## NbW2MoSi8 (space group P2/m)
revPBE results
density of states within about 0.4 eV of the Fermi level: 0.208 states/eV per atom

## TaWMo2S8 (space group Pmm2), -0.8% uniaxial strain along [001]
PBE+D3(BJ) results
longest distance from S to its first shell of neighbours: 2.435 Å
mean transverse strain: 0.132 %

## ZrPtSi2 (space group Pmma), on the lattice of TiPtSi2
DFT-r2SCAN results
mean distance to the nearest neighbour: 2.499 Å
mean distance from the Zr site to its 10 nearest neighbours: 2.771 Å

## MnFe (space group P4/nmm)
DFT-PBEsol results
density of states within about 0.2 eV of the Fermi level: 1.306 states/eV per atom
mean Fermi velocity: 2.000 10⁵ m/s
spin polarisation near the Fermi level: 47.84 %
largest spin moment on one atom: 2.177 μB

## R-niobium pentoxide
DFT-PBEsol results
mean distance from the O site to its first shell of neighbours: 1.969 Å

## SrCdF4 (space group R-3m)
r2SCAN+D3(BJ) results
theoretical band gap: 4.9 eV

## La3YO6 (space group R-3), -1% biaxial strain in the (0001) plane
DFT-PBE results
remark: doubtful
hole mass (harmonic mean over directions): 2.788 m_e

## SnZnS2 (space group P-6m2), at 0.5 GPa
GLLB-SC results
hole mass (harmonic mean over directions): 0.534 m_e

## RuIrCo (space group P3m1), at 6 GPa
DFT-PBEsol results
change in volume: -1.848 %

## Ag3As (space group P63cm), +1.5% biaxial strain in the (0001) plane
DFT-PBEsol results
lattice constant a: 7.874 Å
lattice constant c: 8.033 Å
density: 9.207 g/cm³
mean distance to the nearest neighbour: 2.683 Å
shortest distance from As to its first shell of neighbours: 2.658 Å
longest distance from As to its first shell of neighbours: 3.354 Å

## wurtzite BeSe (space group P63mc), -3% biaxial strain in the (0001) plane
DFT-PBEsol results
strain normal to the (0001) plane: 1.093 %

## Ta2NbMoC4 (space group C2/m), +1.5% biaxial strain in the (100) plane
TPSS results
density of states within about 0.2 eV of the Fermi level: 0.307 states/eV per atom

## tetragonal strontium disilicide, +3% biaxial strain in the (110) plane
WC results
density of states within about 0.2 eV of the Fermi level: 0.332 states/eV per atom

## lanthanum oxyselenide (space group P-3m1)
DFT (LDA) results
hole mass (harmonic mean over directions): 0.943 m_e

## InAlO3 (space group C2/m), +4.5% uniaxial strain along [001]
WC results
remark: doubtful
hole mass (harmonic mean over directions): 3.266 m_e

## Al4P3As (space group Amm2), -3.6% biaxial strain in the (001) plane
PW91 results
energy relative to the unstrained cell: 23.04 meV/atom
mean in-plane stress, positive in tension: -4.969 GPa

## Al3Sb2As (space group P3m1)
HSEsol results
theoretical smallest direct gap: 1.103 eV

## W2Se3Te (space group P-3m1), P-3m1 order with 24% unlike pairs
PBE+D3(BJ) results
electron effective mass: 0.49 electron masses

## Ca3BN2Br3 (space group R32), +2% biaxial strain in the (0001) plane
DFT-PBEsol results
volume: 25 Å³ per atom

## moissanite-6H (silicon carbide), +1.5% biaxial strain in the (0001) plane
DFT-r2SCAN results
hole mass (harmonic mean over directions): 0.484 m_e
expt.: unstrained SiC (6H, P63mc): hole mass = 1 m_e (single overall value)

## Nb2S3Se (space group P3m1), -2% biaxial strain in the (0001) plane
DFT-r2SCAN results
density of states within about 0.2 eV of the Fermi level: 0.826 states/eV per atom

## hafnium silicate (space group F-43m), +2% biaxial strain in the (001) plane
HSE06@PBE results
theoretical band gap: 6.3 eV
expt.: unstrained HfSiO4 (amorphous): band gap = 6.0 eV

## MnCoPdNi (space group Pmmm), -3% biaxial strain in the (100) plane, other dimensions held
DFT (LDA) results
magnetic moment: 1.2 μB per atom

## Sr2Pd2In (space group C2/c), +1.5% biaxial strain in the (100) plane
SevenNet-0 (machine-learned potential) results
volume: 27 Å³ per atom
expt.: unstrained Sr2Pd2In (C2/c): volume = 25.54 Å³/atom (diffraction)

## copper(I) sulfate, 2D sheet
r2SCAN+SOC results
mean in-plane Young's modulus of the sheet: 34.91 N/m

## Ga4Sn3Pb (space group I-42m), at 0.5 GPa
DFT-PBEsol results
volume: 23 Å³ per atom

## strontium zirconate (space group P4/mbm)
MACE-MPA-0 (machine-learned potential) results
elastic Debye temperature: 554.5 K

## MoSSe (space group P63mc), +0.8% uniaxial strain along [1-100]
GFN1-xTB (tight binding) results
remark: doubtful: it relaxed to a cell whose proportions differ from the given one's by over 8%; without LO-TO splitting
highest zone-center phonon: 364 cm⁻¹
expt.: MoSSe (Janus 2H-type monolayer, P3m1): highest zone-centre phonon = 444 cm⁻¹ (monolayer, 10 K, Raman)

## α-tin monoxide (space group P4/nmm), +3.6% biaxial strain in the (001) plane, other dimensions held
AM05+SOC results
theoretical band gap: 0.6 eV
expt.: unstrained SnO (P4/nmm): band gap = 0.7 eV

## ZnSiN2 (space group R3m)
PBEsol+D3 results
hole mass (harmonic mean over directions): 0.624 m_e
shear modulus (Hill average): 82.63 GPa
Young's modulus (Hill average): 216.3 GPa
elastic constant C11: 331.4 GPa
elastic constant C12: 135.3 GPa

## TiHfCN (space group P3m1)
PET-OMat-S (machine-learned potential) results
bulk modulus: 210 GPa

## CrMoO6, 2D sheet, -0.5% biaxial strain in its plane
DFT (LDA) results
remark: doubtful
ionization energy: 8.7 eV